## Ti-W-Mo-Co compound TiWMoCo (space group #44), -0.5% uniaxial strain parallel to [010]
PBEsol results
volume: 14 Å³ per atom

## barium hafnium tantalum oxide (Ba2HfTaO6) (space group #123), biaxially strained by +2% in the (110) plane
PBEsol results
volume: 14 Å³ per atom

## C20H28O4 (space group #2)
HSE06+D3 results
volume: 8 Å³ per atom

## Al7P2NSb4 (space group R3m)
r²SCAN results
volume: 24 Å³ per atom

## cesium silver copper telluride (Cs2AgCuTe2) (space group #187)
r2SCAN50 results
volume: 36 Å³ per atom

## Rh-Sn compound RhSn2 (space group #140), biaxially strained by +1% in the (001) plane
MACE-MPA-0 (machine-learned potential) results
volume: 20 Å³ per atom
observed: unstrained RhSn2 (I4/mcm): volume 19.37 Å³/atom (diffraction)

## LaRhGa (space group P-62m)
BEEF-vdW results
volume: 22 Å³ per atom

## Hf4Pt2In5 (space group P2/m), -1.5% biaxial strain in the (001) plane
PBEsol results
volume: 20 Å³ per atom

## Mo3S2Se4 (space group #8), biaxially strained by +1.5% in the (001) plane
r2SCAN+D3(BJ) results
volume: 20 Å³ per atom

## LuCuO2 (space group P63/mmc)
r²SCAN results
volume: 15 Å³ per atom

## strontium zirconium nickel antimonide (Sr2ZrNi3Sb4) (space group #115)
MACE-MPA-0 (machine-learned potential) results
volume: 23 Å³ per atom

## Al2In6Sb3As5 (space group #160)
r²SCAN results
volume: 29 Å³ per atom

## Rh-Pt-Cu compound Rh3PtCu4 (space group #10), under an applied pressure of 4 GPa
r²SCAN results
volume: 13 Å³ per atom

## potassium calcium bromide (K2CaBr4) (space group #139)
LAK results
volume: 37 Å³ per atom

## Mg4CdZnS6 (space group P2/m), at 2 GPa
HSE06 results
volume: 17 Å³ per atom

## Li6PO5I (space group #216)
MACE-MPA-0 (machine-learned potential) results
volume: 12 Å³ per atom

## strontium titanium platinum oxide (Sr2TiPtO6) (space group #127)
PBEsol results
volume: 12 Å³ per atom

## titanium oxide (TiO) (space group #189), biaxially strained by -0.75% in the (0001) plane
HSE06 results
volume: 10 Å³ per atom
observed: unstrained TiO (Fm-3m): volume 9.11 Å³/atom (diffraction)

## Zn2Cd2S2SeTe (space group C2)
PBEsol+D3(BJ) results
volume: 24 Å³ per atom

## Al3In3P4As2 (space group #156), biaxially strained by +2% in the (0001) plane
PET-OMat-S (machine-learned potential) results
volume: 25 Å³ per atom

## Zr-Co compound ZrCo7 (space group #187)
PBEsol results
volume: 11 Å³ per atom

## Sn4HfS8Se2 (space group #12)
SevenNet-l3i5+D3(BJ) (machine-learned potential) results
volume: 23 Å³ per atom

## PdSiS2Se (space group #12)
rev-vdW-DF2 results
volume: 22 Å³ per atom

## MoPtGa (space group Cmmm), +2% uniaxial strain along [100]
r²SCAN results
volume: 15 Å³ per atom

## Zr-Ir-Co compound ZrIr2Co (space group #123), biaxially strained by -3.6% in the (100) plane
LDA results
volume: 14 Å³ per atom

## molybdenum zinc nitride (Mo2ZnN) (space group #194)
PET-OMat-S (machine-learned potential) results
volume: 13 Å³ per atom

## Cu2AgS2O10 (space group #12), under an applied pressure of 7.5 GPa
r²SCAN results
remark: doubtful: a label or description may not fit the structure that was computed
volume: 11 Å³ per atom

## CdIn2Se4 (space group P-42m)
B3LYP results
volume: 31 Å³ per atom

## LiSb3O4Br2 (space group #38)
MACE-MPA-0 (machine-learned potential) results
volume: 18 Å³ per atom

## Co8InGeAl6 (space group #69)
PBEsol results
volume: 12 Å³ per atom

## In5GaAs3Sb3 (space group #25), +3.6% uniaxial strain parallel to [100]
N12 results
volume: 31 Å³ per atom

## Hf2Pt6C (space group Fm-3m)
PBEsol results
volume: 15 Å³ per atom